Computed values

Q: What does GGA-PBEsol give for monoclinic arsenic dioxide (AsO2) (C2/c) (remark: without LO-TO splitting)?
A: The highest zone-center phonon frequency is 778 cm⁻¹.

Q: What does r2SCAN meta-GGA give for CsRbTlInO4 (P2/m)?
A: The mean electronic relative permittivity is 4.423 and the long-wavelength refractive index (mean over directions) is 2.103.

Task: estimate the HSE06 hybrid DFT result for trigonal NaP2RbZn2 (P-3m1).
Answer: formation energy -0.48 eV per atom

Q: What does HSE06 hybrid DFT give for hexagonal AlNTi2 (P6_3/mmc)?
A: The density of states within about 0.2 eV of the Fermi level is 0.354 states/eV per atom.

Q: What does vdW-DF-cx give for infinite-layer CuO2Sr (remark: without LO-TO splitting)?
A: The highest zone-center phonon frequency is 517 cm⁻¹.
As measured, CuO2Sr (Cmcm) has a highest zone-centre phonon of 580 cm⁻¹ (single crystal, polarized far-infrared reflectivity fit).

Task: estimate the r2SCAN meta-GGA result for Pb2Sn4Se5Te (P3m1).
Answer: computed smallest direct gap 0.299 eV

Task: estimate the PET-OMAD-S (machine-learned potential) result for TiO2(B) (C2/m) (remark: without LO-TO splitting).
Answer: highest zone-center phonon frequency 825 cm⁻¹
Experiment gives TiO2 (C2/m) a highest zone-centre phonon of 857 cm⁻¹ (nanostructure, Raman spectroscopy).

Task: estimate the DFT-LDA result for orthorhombic Ge2Hf2NbTa (Immm) (+3% shear strain between [001] and [010]).
Answer: density of states within about 0.2 eV of the Fermi level 0.452 states/eV per atom, energy relative to the unstrained cell 3.811 meV/atom and shear stress 2.323 GPa